Computed values

When paraelectric SbSI is calculated with r2SCAN+D4, the theoretical Kane energy of the transition across the least direct gap is 0.21 eV.
We ran r2SCAN+rVV10 on WSCl₄ (#2) and found that its density is 3.88 g/cm³, its energy above competing phases is 1 meV/atom and its cohesive energy is 3.81 eV/atom. Experimentally, WSCl4 (P-1) has a density of 3.76 g/cm³ (single crystal, X-ray density, X-ray diffraction).
We ran BEEF-vdW on Li₁₅Cu₈As₆ (#166) and found that its net moment is 0.00 μB/atom.
When Li₅CuSi₂ (#115) is calculated with DFT-r2SCAN, the logarithmic mean energy of the phonons that couple in r2SCAN is 24.6 meV, the London penetration depth without defects in r2SCAN is 41 nm, the coherence length without defects in r2SCAN is 4071 nm and the product of λ and the phonons' mean square energy in r2SCAN is 356 meV².
When Th₂Ag (#140) is calculated with r2SCAN with the coupling to phonons, the Sommerfeld coefficient γ in r2SCAN is 17.08 mJ/(mol K²).
We ran DFT-r2SCAN on Rh2IrZnAl2 (P-3m1) and found that its density is 10.79 g/cm³, its energy above competing phases is 1 meV/atom, its cohesive energy is 5.37 eV/atom and its states at Fermi level is 0.18 per eV per atom.
We ran DFT-r2SCAN on Ra₂YPaO₆ (#225) and found that its electrons' least distance to the next band, among the states near their edge is 0.52 eV and its holes' least distance to the next band, among the states near their edge is 0.00 eV.
When Zn3In2Se6 (R3) is calculated with r2SCAN+rVV10 with independent particles and HSE06's gap, where absorption reaches 1 per μm, the photon energy at which absorption reaches 1 per μm is 1.97 eV.
When L21 Au₂MnIn is calculated with DFT-r2SCAN (remark: the magnetic order is undecided), the net moment is 1.07 μB/atom.
We ran DFT-r2SCAN on D024 TiNi₃ and found that its net moment is 0.00 μB/atom.
We ran r2SCAN+rVV10, for the best-conducting or the mean polarisation on ZrAsTe (#129) and found that its energy of the lowest plasmon for the best-conducting or the mean polarisation is 18.32 eV.
When KAlF₄ (#127) is calculated with DFT-r2SCAN, the volume is 13.0 Å³/atom. Experiment gives it a volume of 13.05 Å³/atom (diffraction).
We ran DFT-r2SCAN on LiTaF₆ (#148) (remark: without LO-TO splitting) and found that its top optical phonon is 702 cm-1.
We ran DFT-r2SCAN on Sc3HgO (Pm-3m) and found that its volume is 17.0 Å³/atom.
We ran DFT-r2SCAN on Zr₃Ru₃SbAs₂ (#189) and found that its density is 9.07 g/cm³, its energy above competing phases is 42 meV/atom, its cohesive energy is 5.77 eV/atom and its states at Fermi level is 0.39 per eV per atom.
When HfTiRu₂ (#123) is calculated with DFT-r2SCAN, the phonon-limited resistivity at 300 K along the best direction in r2SCAN is 5.32 μΩ cm, the ratio of the highest to the lowest resistivity by direction in r2SCAN is 1.03, the phonon-limited resistivity at 77 K by Ziman's formula in r2SCAN is 0.62 μΩ cm, the rise of the phonon-limited resistivity with temperature at 300 K in r2SCAN is 0.38 % per K, the Drude lifetime of the electrons at 300 K is 46.4 fs and the plasma energy in r2SCAN is 4.41 eV.